compound & space group & method & result & experiment \\
\hline
Ba3Ge6O12N2 & P-3, #147 & r2SCAN meta-GGA & electrons per atom (filled shells, O 2p) 5.1; band centre from the valence band top (filled shells, O 2p) -2.07 eV; electrons per atom (filled shells, N 2p) 4.5; band centre from the valence band top (filled shells, N 2p) -2.82 eV & - \\
YScMgCo & P4mm, #99 & r2SCAN meta-GGA & magnetic moment 0.26 μB per atom & - \\
SrZnIn2 & Cmcm, #63 & r2SCAN meta-GGA & unscreened plasma energy of free electrons 5.00 eV; least unscreened plasma energy over polarisations 3.46 eV; lowest plasmon 10.98 eV; plasmonic quality −ε1/ε2 at 633 nm 0.10; sunlight absorbed by an opaque piece 39 %; daylight through a 10 nm film 26 % & - \\
Tl3VSe2S2 & Fmm2 & r2SCAN + spin-orbit coupling & valence spin splitting 8 meV; valence spin splitting coefficient α 0.24 eV Å; conduction spin splitting 2 meV; conduction spin splitting coefficient α 0.07 eV Å & - \\
NaBa3TaO6 & R-3c, #167 & HSE06 hybrid DFT & calculated band gap 4.93 eV & - \\
Hg2SnSe4 & I-42m, #121 & r2SCAN+rVV10 & volume 28.9 Å³ per atom & Hg2SnSe4 (I-4): volume = 27.55 Å³/atom (diffraction) \\
CaLaGa3S7 & P21 & r2SCAN meta-GGA & mean Bader charge (Ca) 1.59 e; mean Bader charge (La) 2.01 e; mean Bader charge (Ga) 1.33 e; mean Bader charge (S) -1.09 e & - \\
Pb4HgF10 & R-3m, #166 & r2SCAN shifted to the HSE06 gap & refractive index at long wavelengths 1.80; electronic permittivity 3.23; refractive index at 589 nm 1.83; birefringence at long wavelengths 0.016; birefringence at 589 nm 0.019; Abbe number 33 & - \\
BaCaZnSn & F-43m, #216 & r2SCAN + spin-orbit coupling & valence spin splitting 17 meV; conduction spin splitting 0.00 meV & - \\
ZrNbB4 & Immm, #71 & r2SCAN meta-GGA & states at the Fermi level per eV per atom of its element (Zr 4d) 0.31; states at the Fermi level per eV per atom of its element (Nb 4d) 0.77; states at the Fermi level per eV per atom of its element (B 2p) 0.082 & - \\
Sc8Fe2Au & C2/m, #12 & r2SCAN meta-GGA & states at the Fermi level per eV per atom of its element (Sc 3d) 0.65; states at the Fermi level per eV per atom of its element (Fe 3d) 0.41; states at the Fermi level per eV per atom of its element (Au 5d) 0.040 & - \\
Zr2Ag & C2/m, #12 & r2SCAN meta-GGA & resistivity times mean free path along worst axis 23.4 ×10⁻¹⁶ Ω m² & - \\
Cs2KMn3F12 & C2/c, #15 & r2SCAN+U shifted to the HSE06 gap & refractive index at 589 nm (nearly perpendicular to the bc plane) 1.55; refractive index at 589 nm (along b) 1.56; refractive index at 589 nm (at 10° from c) 1.59 & - \\
HfAgZn & P4/nmm & r2SCAN meta-GGA & states at the Fermi level per eV per atom of its element (Hf 5d) 0.74; states at the Fermi level per eV per atom of its element (Ag 4d) 0.048; states at the Fermi level per eV per atom of its element (Zn 3d) 0.011 & - \\
KYMgBr6 & P-31c, #163 & r2SCAN+rVV10 & gap slope with pressure -29.3 meV/GPa; calculated gap slope with log volume 0.46 eV; calculated least direct gap slope with log volume 0.25 eV; hydrostatic bulk modulus 15.6 GPa & - \\
C14H14O2S & Pc, #7 & r2SCAN+rVV10 & energy above hull 171 meV/atom; cohesive energy 4.96 eV/atom; density 1.45 g/cm³ & - \\